[DFT-PBEsol] L12 MnNi3: density of states N(E) averaged over approximately E_F ± 0.2 eV = 1.121 states/eV per atom, DOS spin polarization near E_F = 12.19 %, max. atomic spin moment m_s = 2.963 μ_B; vs experimental value: ordered moment 3.18 μB (for Mn, ordered alloy, average Mn moment)
[DFT-PBE] Ca2TiTeO6 (C2/m, No. 12): ΔH_f = -2.42 eV/atom
[DFT-PBEsol] ZrTa2Nb3N6 (C2/m, No. 12), at 4 GPa: density of states N(E) averaged over approximately E_F ± 0.4 eV = 0.399 states/eV per atom
[DFT-PBEsol] Hf2Zr5CN6 (Cm, No. 8), -2.4% biaxial strain in the (001) plane: density of states N(E) averaged over approximately E_F ± 0.4 eV = 0.278 states/eV per atom, ΔE vs. the undeformed cell = 23.32 meV atom⁻¹, direction-averaged in-plane stress σ_ip (positive for tension) = -13.47 GPa
[DFT-r2SCAN] KTlCl2 (P-3m1): single-crystal elastic constant C13 = 16.28 GPa, single-crystal elastic constant C33 = 37.96 GPa, single-crystal elastic constant C44 = 12.80 GPa, Poisson's ratio from the Hill-averaged bulk and shear moduli = 0.330, polycrystalline longitudinal elastic wave velocity v_l = 2.768 km s⁻¹, transverse sound velocity v_t of the polycrystalline aggregate = 1.395 km s⁻¹
[rVV10] Sn3PtTe8 (P-3m1, No. 164): density of states N(E) averaged over approximately E_F ± 0.4 eV = 0.588 states/eV per atom
[DFT-PBEsol] KBiF4 (Cmmm, No. 65): G_H = 9.23 GPa, VRH-averaged elastic modulus E = 25.09 GPa
[DFT-PBE] FeB-type titanium monosilicide, -0.75% uniaxial strain along [001]: unit-cell parameter a = 6.546 Å, lattice parameter b = 3.651 Å, lattice constant c = 4.969 Å, ρ = 4.247 g/cm^3, average nearest-neighbour interatomic distance = 2.479 Å, d_min(Si–first shell) = 2.403 Å; vs experimental value: TiSi (Pnma): a = 6.55, b = 3.64, c = 4.99 Å (published cell of synthetic TiSi, on the paper's own axes); unstrained TiSi (Pnma): density 4.21 g/cm³ (X-ray)
[optB88-vdW] ordered W0.5Mo0.5S0.75Te1.25 (Pm, No. 6), +1.5% uniaxial strain along [100], other dimensions held: electron effective mass = 0.71 m₀
[MEAM (force field)] PdNi3 (Fm-3m, No. 225): wavenumber of the lowest-lying optical phonon at the Brillouin zone centre (negative if imaginary) = 212.7 1/cm
[MS2] zinc-blende hafnium carbide: mean atomic volume = 15.8 Å³ per atom
[PET-OMat-S (machine-learned potential)] tin monosulfide, sheet (remark: without LO-TO splitting): highest phonon wavenumber at q = 0 (without LO–TO splitting) = 293 1/cm